{"compound": "trigonal MnFeGe", "space_group": "P-3m1, No. 164", "method": "DFT-r2SCAN", "formation energy [eV/atom]": -0.1}
{"compound": "rhombohedral InGeSe", "space_group": "R-3m, No. 166", "method": "G0W0 from r2SCAN (with r2SCAN's spin-orbit coupling added)", "calculated least direct gap by G0W0 with spin-orbit coupling [eV]": 0.78, "calculated excess of the least direct gap over the band gap by G0W0 with spin-orbit coupling [eV]": 0.00}
{"compound": "bcc molybdenum", "system": "isolated Sb impurity", "method": "DFT-r2SCAN", "heat of solution of Sb on Mo's site [eV]": 0.64, "heat of solution of Sb on Mo's site at saturation [eV]": 0.64, "change of volume by one atom of Sb on Mo's site [Å³]": 3.6}
{"compound": "monoclinic Mn5Ga6", "space_group": "C2/m, No. 12", "system": "(100) facet", "method": "DFT-r2SCAN", "remark": "on (100), O next to Ga and Mn, H to Mn", "energy of H2O's fragments side by side in r2SCAN [eV]": -0.54}
{"compound": "trigonal La2SbI2", "space_group": "P-3m1, No. 164", "method": "vdW-DF3-opt2", "volume [Å³/atom]": 39}
{"compound": "PtO", "space_group": "P42/mmc", "observed": "volume 12.34 Å³/atom (diffraction)", "method": "DFT-r2SCAN", "volume [Å³/atom]": 13}
{"compound": "orthorhombic distrontium iridium tetroxide (Sr2IrO4)", "space_group": "Pbam, No. 55", "system": "(111) facet", "method": "DFT-r2SCAN", "ionization energy [eV]": 2.6}
{"compound": "Cr3RhN", "space_group": "Pm-3m", "system": "(111) surface", "method": "DFT-r2SCAN", "surface energy [J/m2]": 2.2}
{"compound": "CsKTe2", "space_group": "P-62m", "method": "r2SCAN+rVV10", "shear modulus [GPa]": 4, "Young's modulus [GPa]": 12}
{"compound": "monoclinic Ta2Nb5W5", "space_group": "C2/m, No. 12", "system": "(31-3) facet", "method": "DFT-r2SCAN", "surface energy [J/m2]": 2.8}
{"compound": "orthorhombic Sc3TaN4", "space_group": "Cmmm, No. 65", "method": "r2SCAN+rVV10", "volume [Å³/atom]": 11}
{"compound": "La3GaO6", "space_group": "Cmc21", "system": "(110) surface", "method": "DD-RSH-CAM, as a correction to r2SCAN+rVV10", "ionisation energy by DD-RSH-CAM [eV]": 6.44, "electron affinity by DD-RSH-CAM [eV]": -0.32}
{"compound": "monoclinic BaBeSiO4", "space_group": "Cm, No. 8", "method": "DFT-r2SCAN", "bulk modulus [GPa]": 96}
{"compound": "Sr2NbO4", "space_group": "I4/mmm", "method": "DFT-r2SCAN", "elongation of the equilibrium shape": 1.04, "flatness of the equilibrium shape": 1, "mean surface energy of the equilibrium shape [J/m²]": 0.897, "formation energy of a 5 nm particle [eV per atom]": -2.935}
{"compound": "hexagonal Pb5Nb3O12F", "space_group": "P6_3/m, No. 176", "method": "DFT-r2SCAN", "volume [Å³/atom]": 17}
{"compound": "trigonal hafnium(IV) selenide (HfSe2)", "space_group": "P-3m1, No. 164", "system": "O in an interstitial position", "method": "the study of a defect (r2SCAN+rVV10, against HSE06's band edges)", "defect's formation energy in mid-gap, under the growth that favours it [eV]": 1.83, "interstitial's formation energy in mid-gap, from its element [eV]": -1.70}